Calculated properties

r2SCAN+SOC predicts that C7H14ClNO2 [P21/m] has a band gap Eg including spin-orbit coupling (r2SCAN) of 5.48 eV.
r2SCAN+SOC predicts that orthorhombic CuAsSe₂ [Pna2₁] has a band gap Eg including spin-orbit coupling (r2SCAN) of 0.22 eV.
r2SCAN+SOC gives monoclinic K₄As₂O₅ [Cm] a band gap Eg including spin-orbit coupling (r2SCAN) of 3.85 eV.
r2SCAN+SOC predicts that monoclinic GaPO₂S₂ [C2] has a band gap Eg including spin-orbit coupling (r2SCAN) of 3.41 eV.
r2SCAN+SOC gives monoclinic C₈H₂₀F₄O₄Te [P2₁] a band gap Eg including spin-orbit coupling (r2SCAN) of 4.65 eV.
r2SCAN+SOC predicts that monoclinic C₄H₉N [P2₁/c] has a band gap Eg including spin-orbit coupling (r2SCAN) of 4.58 eV.
r2SCAN+SOC predicts that monoclinic Hg₂K₂Te₂S [C2/m] has a band gap Eg including spin-orbit coupling (r2SCAN) of 0.73 eV.
r2SCAN+SOC gives rhombohedral BiLi₆RbO₆ [R3̄m] a band gap Eg including spin-orbit coupling (r2SCAN) of 2.34 eV.
r2SCAN+SOC gives Ca2ZnHfS5 [Cmc21] a band gap Eg including spin-orbit coupling (r2SCAN) of 1.43 eV.
r2SCAN+SOC gives monoclinic AgAsS₂ [C2/c] a band gap Eg including spin-orbit coupling (r2SCAN) of 0.82 eV. In the lab, AgAsS2 (phase not stated) shows a band gap of 1.95 eV.
r2SCAN+SOC gives monoclinic Te₃Cl₂ [P2₁/c] a band gap Eg including spin-orbit coupling (r2SCAN) of 1.45 eV. Measurements on it find a band gap of 1.52 eV.
r2SCAN+SOC gives cubic Pb₂Fr₂O₃ [I2₁3] a band gap Eg including spin-orbit coupling (r2SCAN) of 1.48 eV.
r2SCAN+SOC predicts that hexagonal Al₁₂CaO₁₉ [P6₃mc] has a band gap Eg including spin-orbit coupling (r2SCAN) of 5.42 eV.
r2SCAN+SOC gives monoclinic C₅H₈O₃ [C2/c] a band gap Eg including spin-orbit coupling (r2SCAN) of 6.74 eV.
r2SCAN+SOC gives orthorhombic InScSe₃ [Cmc2₁] a band gap Eg including spin-orbit coupling (r2SCAN) of 0.86 eV.
r2SCAN+SOC predicts that rhombohedral Tl₂MgSe₂O₆ [R3̄m] has a band gap Eg including spin-orbit coupling (r2SCAN) of 2.97 eV.